Simulation summary

According to HSE06@PBE, the (110) surface of AlSb (space group F-43m) (17.6 Å film) has a computed band gap of 1.3 eV. Experiment gives bulk AlSb (F-43m) a band gap of 1.68 eV (27 K). At the HSE06@PBE level, orthorhombic Cd2SnO4 shows a computed Eg^dir of 2.034 eV.